Calculated properties

HISS+SOC gives L12 TaRh3 (space group Pm-3m) (-1.2% uniaxial strain along [001]) a density of states within about 0.2 eV of the Fermi energy of 0.291 states/eV per atom, a mean carrier speed at the Fermi energy of 7.466 10⁵ m/s, an energy relative to the unstrained structure of 2.184 meV/atom and a stress along the uniaxial loading direction (positive for tension) of -4.166 GPa.
rVV10 predicts that SeTe3Ti6 (space group Amm2) has a density of states within about 0.4 eV of the Fermi energy of 0.878 states/eV per atom, a Voigt–Reuss–Hill shear modulus of 29.82 GPa, a Hill Young's modulus EH of 74.69 GPa, a maximum zone-centre phonon frequency ω_max of the modelled cell of 297.5 cm^-1, a Ti3Te2–Ti3Se2 mixing energy (I4/mmm endmembers as reference) of 5.933 meV/atom and a ν_VRH of 0.253.
B3LYP predicts that LiRbHgTe (space group F-43m) has a computed band-gap energy of 2.42 eV.
PBEsol gives NiRuTa2 (space group P4/mmm) an enthalpy of formation of -0.23 eV per atom.
PBEsol gives GeSb2Se2Te2 (space group R-3m) an enthalpy of formation of -0.06 eV per atom.
PET-OMat-S (machine-learned potential) gives RuSiY (space group P4/nmm) a Voigt–Reuss–Hill shear modulus of 53.94 GPa, a Hill Young's modulus EH of 136.8 GPa, an elastic stiffness coefficient c11 of 202.2 GPa, an elastic stiffness coefficient c12 of 71.89 GPa, an elastic stiffness coefficient c13 of 59.40 GPa and an elastic stiffness coefficient c33 of 125.2 GPa.
r2SCAN gives As2PY (space group Pm) an enthalpy of formation of -0.86 eV per atom.
In the lab, unstrained CaO3Sn (R-3) shows a band gap of 4.4 eV (powder, optical absorption). PBEsol predicts that ilmenite-type CaO3Sn ((0001) biaxial strain, ε = -2%) has a computed band-gap energy of 3.33 eV.
HSE06 predicts that GeLaNRu2Si (space group I4mm) (remark: doubtful: the cell and its end members may not have kept one structure) has a LaRu2Si2N–LaRu2Ge2N mixing energy (I4/mmm endmembers as reference) of -0.809 meV/atom.
PET-MAD-S 1.6 (machine-learned potential) gives Be2Cd2MgTe5 (space group I-4m2) (remark: without LO-TO splitting) an ω_max(Γ) of 451 cm^-1.
PBEsol predicts that CaO3Pt (space group Cmcm) has a Voigt–Reuss–Hill shear modulus of 75.20 GPa, a Hill Young's modulus EH of 196.0 GPa, a ν_VRH of 0.303, a polycrystalline longitudinal sound velocity of 5.665 km s⁻¹, a S-wave velocity of the polycrystalline material of 3.010 km s⁻¹ and a Debye temperature derived from elastic moduli of 445.9 K.
PET-OMAD-S+D3(BJ) (machine-learned potential) predicts that AlS6ScZn3 (space group R3m) (remark: without LO-TO splitting) has an ω_max(Γ) of 432 cm^-1.
r2SCAN predicts that BaBiBrCa (space group R-3m) has a cell length a of 5.304 Å, a cell parameter along the c axis of 39.27 Å, a density of 4.856 g/cm3, an average nearest-neighbor distance of 3.240 Å and an average distance d_avg from Ca to the 4 nearest atoms of 3.222 Å.
r2SCAN+rVV10 gives CdFeSn (space group P4/nmm) an enthalpy of formation of 0.21 eV per atom.
PET-OMAD-S (machine-learned potential) gives CuGePS (space group R3m) a frequency of the lowest Γ-point optical mode (negative values denote imaginary frequencies) of 66.37 cm^-1.
rVV10 predicts that K2Pb2S3 (space group C2/m) has an electron band mass of 0.66 m_e.